First-principles data

crystal & symmetry & case & theory & remark & calculated minimum direct energy gap [eV] & measured \\
\hline
monoclinic HfZrO$_{4}$ & Pc & under 8 GPa & GLLB-SC & - & 7.252 & - \\
orthorhombic CsCaI$_{2}$Br & Pmmm & - & HSE06@PBE & - & 4.774 & - \\
rhombohedral PbTiO$_{3}$ & R3m & - & HSE & - & 3.765 & - \\
4H-SiC & P6$_{3}$mc & uniaxial ε_[0001] = +1%, ε$_{⊥}$ = 0 & GW (G0W0 from PBE) & - & 4.284 & unstrained SiC (cubic, F-43m): smallest direct gap = 6.0 eV (300 K) \\
beta-quartz GeO$_{2}$ & - & - & AM05 & - & 3.029 & GeO2 (rutile, P42/mnm): band gap = 4.68 eV \\
monoclinic SnGeSiN$_{4}$ & Pm & (100) in-plane biaxial strain of -3.6% & revTPSS & - & 1.640 & - \\
rutile ZnF$_{2}$ & P4$_{2}$/mnm & - & HSE06@PBE & - & 6.098 & band gap = 7.0 eV \\
monoclinic In$_{2}$GeSiO$_{7}$ & Cm & (001) in-plane biaxial strain of -1.5% & SCAN & - & 3.242 & - \\
tetragonal Zr$_{3}$TiO$_{8}$ & I-42m & - & LAK & - & 4.082 & - \\
monoclinic MgZnW$_{2}$O$_{8}$ & P2 & [001] axis strained uniaxially by -2.4% & HSE06@PBE & - & 5.009 & - \\
cubic In$_{3}$GaP$_{4}$ & P-43m & (001) in-plane biaxial strain of -2% & PW91 & - & 0.866 & In0.75Ga0.25P (P63mc): band gap = 1.6 eV (nanostructure, 10 K, photoluminescence assigned to band-to-band emission) \\
rhombohedral perovskite BiAlO$_{3}$ & - & - & HSE06@PBE & - & 4.003 & - \\
trigonal Al$_{3}$SbAs$_{2}$ & P3m1 & - & GW (G0W0 from PBE) & - & 1.141 & - \\
GeBi3SbSe7 & P3m1 & - & HSE03 & doubtful: the step to a band edge, which was taken from another method's bands, may not hold here & 0.417 & - \\
monoclinic AlB$_{2}$N$_{3}$ & Cm & under 3 GPa & PBE+D2 & - & 3.479 & - \\
monoclinic Cd$_{2}$Ti$_{2}$P$_{3}$Cl$_{3}$ & C2/m & - & PBEsol0 & - & 1.830 & - \\